Simulation summary

Task: estimate the r2SCAN+rVV10 result for tetragonal BaMnGe [P4/nmm, No. 129].
Answer: volume 26.2 Å³/atom
Experiment gives it a volume of 26.93 Å³/atom (diffraction).

Q: What does DFT (r2SCAN) give for cubic LiPtH₃ [Pm3̄m, No. 221]?
A: The volume is 8.7 Å³/atom.

Q: What does r2SCAN+rVV10 give for rhombohedral K₂Na₂ZnP₂ [R3̄m, No. 166]?
A: The volume is 29.2 Å³/atom.

Task: estimate the r2SCAN+rVV10 result for orthorhombic Cs₂HfSe₂S [Cmcm, No. 63].
Answer: formation energy -1.65 eV/atom